GeSi2C2Sn (11-20) [P3m1, no. 156] (3.5 Å slab) was studied in GGA-PBEsol, where its electron affinity equals 4.18 eV.
Within PBE+D3(BJ), a nanosheet of InSbTe3 [R3m, no. 160] (number of layers: 1) (remark: doubtful) is found to have an ionization potential of 5.18 eV.
NiCo2Ge2 (11-20) [P3m1, no. 156] (3.8 Å slab) was studied in DFT-LDA, where its mean distance to the nearest neighbour equals 2.330 Å, its distance between the film's outermost nuclei equals 2.221 Å and its shortest distance between two atoms equals 2.308 Å.
Within optB88-vdW, Pb on the Sb site (Pb_Sb) in Sb2S3 [R-3m, no. 166] (biaxial ε_∥ = -0.5% on (0001), 7.14% Pb) is found to have a calculated widest gap near the Fermi level of 0.357 eV and a calculated gap between filled and empty levels of 0.000 eV. As measured, undoped Sb2S3 (orthorhombic, Pnma) has a band gap of 1.72 eV (298 K, direct).
The (11-20) surface of Li2TaNbO6 [R-3] (7.8 Å film) was studied in WC (remark: doubtful: it includes the strain energy of another functional's geometry), where its surface energy equals 1.35 J/m2.
The (11-20) surface of TaMoCN [P-6m2] (5.4 Å film) was studied in GGA-PBEsol, where its mean distance to the nearest neighbour equals 2.089 Å, its distance between the film's outermost nuclei equals 4.322 Å and its shortest distance between two atoms equals 2.011 Å.
Fe on the Ta site (Fe_Ta) in TaMoS4 [P-6m2, no. 187] (1/4 substitution) was studied in DFT-LDA (remark: doubtful), where its density of states within about 0.4 eV of the Fermi level equals 0.149 states/eV per atom.
TaNbCN [Cm, no. 8] was studied in PET-OMAD-S (machine-learned potential), where its bulk modulus equals 285 GPa.
Within GGA-PBEsol, the neutral Mo vacancy (V_Mo) in TiNbMoSi6 [P2, no. 3] (36-atom simulation cell, with respect to the elemental phases) is found to have a formation energy of 3.73 eV.
Within DFT-LDA, the (001) surface of PbGeO3 [C2/m] (13.4 Å film) is found to have an electron affinity of 4.48 eV.
Within RPBE, CoNiCu [P3m1, no. 156] is found to have a density of states within about 0.2 eV of the Fermi level of 1.040 states/eV per atom, a mean Fermi velocity of 3.117 10⁵ m/s, a spin polarisation near the Fermi level of -67.47 % and a largest spin moment on one atom of 1.611 μB.
Within r²SCAN, rock-salt SnSe [Fm-3m] is found to have a volume of 27.1 Å³/atom. Measurements on it find a volume of 27.27 Å³/atom (diffraction).
The (110) surface of NbP [I41md] (8.2 Å film) was studied in GGA-PBEsol, where its work function equals 4.01 eV.
Within DFT-LDA, the neutral Mo vacancy (V_Mo) (site 1 of 2) in delta-MoN [P63mc, no. 186] (32-site supercell) is found to have a density of states within about 0.4 eV of the Fermi level of 0.406 states/eV per atom.
HfZrS4 [C2/m] was studied in PBE+D3(BJ), where its volume equals 21.7 Å³/atom.
O substituting for F in cubic perovskite KNiF3 [Pm-3m] (4.17% O) was studied in GGA-PBE (remark: not the ground state; doubtful: the moment doesn't fit the electron count, so bands are partly filled on this k-mesh), where its net spin moment of the cell equals 15.36 μB and its largest spin moment on one atom equals 1.742 μB.